Calculated properties

compound & space group & case & observed & theory & remark & calculated E$_{gap}$ [eV] \\
\hline
In$_2$TeS & #69 & +1.6% uniaxial strain along [001], other dimensions held & - & PBE0 & - & 1.0 \\
LiTaO3 & Cmcm & - & LiTaO3 (R3c): band gap = 4.7 eV & GW (G₀W₀@PBE) & - & 5.7 \\
Cd$_2$STe & #156 & - & - & DFT (PBEsol) & doubtful: the gap is so narrow that the bands may be crossed or inverted & 0.0 \\
MgHgI$_4$ & #115 & -0.75% biaxial strain in the (001) plane & - & GW (G₀W₀@LDA) & - & 2.9 \\
high quartz (SiO$_2$) & - & +1.5% biaxial strain in the (10-10) plane, other dimensions held & unstrained SiO2 (quartz, P3121): band gap = 9.0 eV (approximate) & HSE06@PBE & - & 7.3 \\
Hf$_2$NbN$_3$ & #164 & - & - & AM05 & - & 0.0 \\
InAs & - & +1% uniaxial strain along [111] & unstrained InAs (zinc blende, F-43m): band gap = 0.42 eV & HSEsol & - & 0.3 \\
GaAlN2 & P3m1 & - & - & GW (G₀W₀@PBEsol) & - & 3.7 \\
InGaAs$_2$ & #39 & -1% uniaxial strain along [001] & Ga0.5In0.5As (alloy, F-43m): band gap = 0.72 eV (polycrystal, 300 K, direct, n = 5e16 to 2.5e18 cm-3, photoconductivity) & DFT (PBEsol) & - & 0.0 \\
Cu$_2$InAlO$_4$ & #10 & - & - & HSE06 hybrid DFT & - & 2.3 \\
MgZnSe$_2$ & #186 & +3.6% biaxial strain in the (0001) plane & - & PBE0@PBE & - & 3.1 \\
Ta$_2$AsP & #44 & +1% uniaxial strain along [010] & - & r2SCAN+rVV10 & - & 0.0 \\
Sr2InNbO6 & Fm-3m & - & - & DFT (PBEsol) & - & 3.7 \\
AlPS$_4$ & #23 & +2.4% biaxial strain in the (001) plane & - & GW (G₀W₀@PBE) & - & 4.2 \\
Ge$_2$BiAsTe$_5$ & #156 & on the lattice of Ge2SbAsTe5 & - & rev-vdW-DF2 & - & 0.2 \\
TaSe$_2$ & - & two-dimensional crystal, -1.5% uniaxial strain along a shortest lattice vector & - & WC & - & 0.0 \\
cubic BaZrO$_3$ & - & - & band gap = 5.1 eV (powder, UV-vis diffuse reflectance) & GW (G₀W₀@PBE) & - & 4.6 \\
In$_4$Al$_2$As$_5$Sb & #8 & -2% biaxial strain in the (100) plane & - & DFT (PBEsol) & - & 0.2 \\
SrGeCrNbO$_6$ & #216 & on the lattice of SrSnCrNbO6 & - & DFT (PBEsol) & - & 0.4 \\
InSb & #59 & - & InSb (sphalerite, F-43m): band gap = 0.17 eV (300 K, direct) & DFT (PBE) & - & 0.0 \\
Sr2ZrRuO6 & I4/m & -4.5% biaxial strain in the (001) plane & - & r2SCAN+rVV10 & - & 0.0 \\
NiAs-type PtBi & #194 & - & band gap = 0 eV (B8_1, a metal, no gap) & MS2 & - & 0.0 \\
HfZr2GeO8 & P-4m2 & - & - & optB88-vdW & - & 1.0 \\
MgZnO$_2$ & #166 & +2% uniaxial strain along [0001], other dimensions held & Mg0.5Zn0.5O (alloy): band gap = 4.5 eV (film, metastable solid solution) & DFT (PBEsol) & - & 2.0 \\
TaNiAl2 & I4/mmm & at 1.5 GPa & - & r2SCAN meta-GGA & - & 0.0 \\
BaCaLuAsO6 & P42/mmc & +2% biaxial strain in the (001) plane & - & HSE06@PBE & - & 4.5 \\
tetragonal AlInGa6As8 & I-42m, #121 & - & - & HSE06@PBE & - & 1.4 \\
Cu2GaInO4 & P-3m1 & - & - & HSE06 hybrid DFT & - & 1.8 \\
Cs$_2$CdS$_2$O$_6$ & #166 & at 3 GPa & - & HSE06@PBE & - & 5.1 \\
Pb$_2$SeTe & #166 & - & PbSe0.5Te0.5 (alloy, Fm-3m): band gap = 0.3 eV (300 K, optical gap) & HSE06 hybrid DFT & - & 0.9 \\
Zn$_5$S$_4$Se & #160 & - & - & DFT (PBE) & - & 1.7 \\
2H-WSSe & P63mc & +2% biaxial strain in the (0001) plane & WSSe (P3m1): optical gap = 1.84 eV (film, 1 layer, photoluminescence band centre) & GFN1-xTB (tight binding) & - & 1.4 \\